formula & symmetry & functional & remark & formation energy from the elements [eV atom⁻¹] & experiment \\
\hline
TiAg & P4/nmm & DFT (PBEsol) & - & -0.1 & formation enthalpy = -0.01658 eV/atom (powder, direct synthesis calorimetry) \\
CaCuP & P6$_{3}$/mmc & DFT (r2SCAN) & - & -1.0 & - \\
Nb$_{3}$TaN$_{4}$ & P$\bar{6}$m2 & DFT (r2SCAN) & - & -1.3 & - \\
Sr$_{2}$ZnN$_{2}$ & I4/mmm & rev-vdW-DF2 & - & -0.7 & - \\
HfTiB$_{2}$ & P4/mmm & DFT (PBEsol) & - & -0.3 & - \\
LaAuGa & P6$_{3}$/mmc & r²SCAN+D3(BJ)-ATM & - & -0.8 & - \\
TiMoC & P3m1 & DFT (PBEsol) & - & -0.5 & - \\
HfRuPdSi$_{2}$ & I$\bar{4}$m2 & DFT (PBE) & - & -0.7 & - \\
W$_{2}$AlN & P6$_{3}$/mmc & PET-OMAD-S (machine-learned potential) & - & -0.1 & - \\
CdHgSe2 & P-4m2 & PET-OMAD-S (machine-learned potential) & - & -0.4 & - \\
Zr$_{2}$CN & P$\bar{6}$m2 & DFT (PBE) & doubtful: it includes the strain energy of another functional's geometry & -1.2 & - \\
WNb2CN2 & P-6m2 & DFT (PBEsol) & - & -0.8 & - \\